Computed values

When a neutral arsenic vacancy defect (site 1 of 3) in Al5GaP3As3 (space group Pm, no. 6) (supercell size: 24 atoms) is calculated with DFT (LDA) (remark: doubtful), the net spin moment of the cell is 0.001 μB and the largest spin moment on one atom is 0.000 μB.
We ran DFT-HSE06 on a (010) thin film of SnRuSe (film thickness ~9 Å, plane indexed on the ordered lattice) and found that its density of states within about 0.2 eV of the Fermi level is 0.396 states/eV per atom.
When Ag2Au6Ca3Sr (space group F222, no. 22) is calculated with PET-OMat-S (machine-learned potential), the highest zone-centre vibration of the computed cell is 185.8 cm⁻¹.
We ran r²SCAN+D4+SOC on a neutral selenium vacancy defect (site 1 of 3) in AlGaZnSe3Te (space group P1, no. 1) (vs. pure elements, 35 atoms/cell) (remark: doubtful: it includes the strain energy of another functional's geometry) and found that its defect formation energy is 3.22 eV.
We ran DFT-HSE06 on LaGaSbBi (space group C222_1, no. 20) and found that its computed band gap is 0.00 eV.
Experimentally, CsAgCl3 (I4/mmm) has a = 7.222, c = 10.824 Å (diffraction). We ran DFT-r2SCAN on CsAgCl3 (space group I4/mmm) and found that its lattice constant a is 7.248 Å and its lattice constant c is 10.63 Å.
When the Sn2Zn2Sr3 (100) surface (space group Immm, no. 71) (thickness t = 11.4 Å) is calculated with PET-OMat-S (machine-learned potential), the surface energy is 0.66 J/m2.
When Fe4Pt2Pd (space group I4mm) is calculated with EAM (force field) (remark: doubtful: it relaxed to a cell whose proportions differ from the given one's by over 8%), the volume is 12.7 Å³/atom.
When the Cu5Ge (100) surface (space group C2/m, no. 12) (thickness t = 11.4 Å) is calculated with r²SCAN+SOC, the density of states within about 0.2 eV of the Fermi level is 0.298 states/eV per atom.
When a neutral niobium antisite on the zirconium site (site 3 of 3) in MoNbZr6C8 (space group C2/m, no. 12) (supercell size: 48 atoms) is calculated with HSE03, the density of states within about 0.4 eV of the Fermi level is 0.202 states/eV per atom.
When GaAl2WHf2 (space group C2/m, no. 12) is calculated with DFT-r2SCAN, the energy of formation is -0.40 eV/atom.
We ran DFT-PBEsol on the (110) surface of Sr2PdAg (space group Fm-3m) (7.9 Å film) and found that its density of states within about 0.2 eV of the Fermi level is 0.481 states/eV per atom.
We ran DFT-r2SCAN on the (010) surface of Pb3CdSeTe3 (space group Amm2) (8.8 Å film) and found that its surface energy is 0.28 J/m2.
We ran SevenNet-l3i5 (machine-learned potential) on a neutral oxygen vacancy defect (2-fold site) in ZnSnGe2O6 (space group R3, no. 146) (vs. pure elements, 40 atoms/cell) (remark: doubtful: a label or description may not fit the structure that was computed) and found that its defect formation energy is 1.24 eV.
We ran HSE06+D3(BJ) on Sb2Te3Se2 (space group Cm, no. 8) and found that its energy of formation is 0.04 eV/atom.
We ran PET-OMat-S (machine-learned potential) on Co4Ni (space group Immm) and found that its shear modulus (Hill average) is 95.76 GPa, its Young's modulus (Hill average) is 241.9 GPa, its Poisson's ratio (Hill average) is 0.263, its longitudinal speed of sound in a polycrystal is 5.747 km/s, its transverse speed of sound in a polycrystal is 3.258 km/s and its elastic Debye temperature is 487.4 K.
In experiments on ZrS3 (P21/m), the hole mass is 0.49 m_e (along a, nano-ARPES). When ZrS3 (space group P21/m) is calculated with GLLB-SC, the hole mass (harmonic mean over directions) is 0.769 m_e.
When Rh8AgW3 (space group P1, no. 1) (long dopant–dopant distance) is calculated with DFT-HSE06 (remark: doubtful: it includes the strain energy of another functional's geometry), the interaction energy of the pair (negative for attraction) is 0.002 eV.
When a (110) film of GaGe2Bi (about 8 Å thick, with Sb for the outermost Bi) is calculated with DFT (LDA), the density of states within about 0.2 eV of the Fermi level is 0.225 states/eV per atom.
We ran DFT-r2SCAN on SnZr4C2As (space group P-6m2, no. 187) and found that its density of states within about 0.4 eV of the Fermi level is 0.339 states/eV per atom.
When silver substituting for zinc in ZnPdIr2Sc4 (space group R-3m, no. 166) (1/4 substitution) is calculated with BEEF-vdW (remark: doubtful: it includes the strain energy of another functional's geometry), the substitution energy is 0.32 eV.
When a neutral tantalum antisite on the silver site (next to 6 Ag, 2 Al and 4 Ti) in Al6Ag3TaTi2 (space group I4mm, no. 107) (supercell size: 48 atoms) is calculated with DFT-r2SCAN, the density of states within about 0.4 eV of the Fermi level is 0.619 states/eV per atom.
We ran r²SCAN+rVV10 on IrNiCuAg4 (space group Cm) (remark: doubtful: it includes the strain energy of another functional's geometry) and found that its energy of mixing from IrNiCu5 and IrNiAg5 in the Cm structure is 48.38 meV/atom.
When Mo12NbTaTi2 (space group I4/mmm, no. 139) is calculated with v2-sregTM, the computed band gap is 0.00 eV.